First-principles data

Compound, Symmetry, System, Functional, V/N [Å³ per atom], experiment
TiPt5P, "P4/mmm, tetragonal", -, mBEEF, 15, -
Li2PtSb, "F-43m, cubic", -, WC, 16, -
YAu, "Cmcm, orthorhombic", -, DFT (PBEsol), 23, YAu (Pm-3m): volume = 22.54 Å³/atom (diffraction)
akimotoite (MgSiO3), R-3, +1.5% uniaxial strain along [1-100], r2SCAN meta-GGA, 9, unstrained MgSiO3 (R-3): volume = 8.75 Å³/atom (diffraction)
ZrO2, "C2/m, monoclinic", -, AM05, 15, ZrO2 (P21/c): volume = 11.72 Å³/atom (diffraction)
TiPdGe, "Pnma, orthorhombic", -, DFT (PBEsol), 15, "TiPdGe (P-62m): volume = 15.52 Å³/atom (293 K, diffraction)"
GaB3Sb2As2, "Cm, monoclinic", uniaxial strain ∥ [010]: -2%, r2SCAN meta-GGA, 18, -
Pd3Ag2AuO6, "P2/m, monoclinic", -, HISS, 14, -